Simulation summary

According to r2SCAN, ScGe2SbS5 (Cm) has an E_form of -0.75 eV per atom. At the r2SCAN level, PtAuGa (P6_3/mmc) shows a theoretical density of 16.19 g cm⁻³, an average nearest-neighbor distance ⟨dNN⟩ of 2.635 angstrom, a lattice constant a of 4.408 angstrom, a unit cell dimension c of 5.630 angstrom and an average of the 3 shortest interatomic distances from the Au site of 2.545 angstrom. At the r2SCAN level, orthorhombic perovskite YInO3 (at a pressure of 6 GPa) shows a lowest optical phonon frequency at Γ (imaginary shown as negative) of 29.25 1/cm, an average ε∞ of 4.194 and a n_avg (long-wavelength limit, mean over directions) of 2.048. At the LDA level, TiMo7 (P4/mmm) shows a DOS within ~0.2 eV of EF of 0.524 states/eV per atom. According to HSE06, W2RhCu (I4/mmm) has a volume per atom of 14.2 Å³/atom. At the optB86b-vdW level, VCrW (I4mm) shows a DOS within ~0.2 eV of EF of 0.472 states/eV per atom and an avg. Fermi velocity vF of 6.137 10⁵ m/s. At the SOGGA level, Ba2Zn4Bi3P (C222) (+1.5% biaxial strain in the (001) plane) shows an average in-plane normal stress (+ tensile, − compressive) of 1.481 GPa. According to r²SCAN+SOC, TlAsSe2 (R3m) (in the unit cell of TlAsTe2) has a calculated bandgap of 0.57 eV. At the PET-OMat-S (machine-learned potential) level, MgPbAsP (I2_12_12_1) (remark: without LO-TO splitting) shows a highest optical phonon frequency at Γ of 323 1/cm. According to r2SCAN, Ti2TaRe3 (P3m1) has an electron-phonon resistivity at 300 K of 15.6 micro-ohm cm. According to r2SCAN, BaCO3 (R3m) (under biaxial strain of -1% in the (0001) plane) has a volume per atom of 14.9 Å³/atom. As measured, unstrained BaCO3 (Pnma) has a volume of 15.19 Å³/atom (diffraction). At the r²SCAN+SOC level, FeCoNi2 (P4/mmm) shows a DOS within ~0.2 eV of EF of 0.557 states/eV per atom, a highest spin moment of any atom of 3.005 μ_B and a maximum magnitude of the site-projected orbital moment of 0.068 μ_B.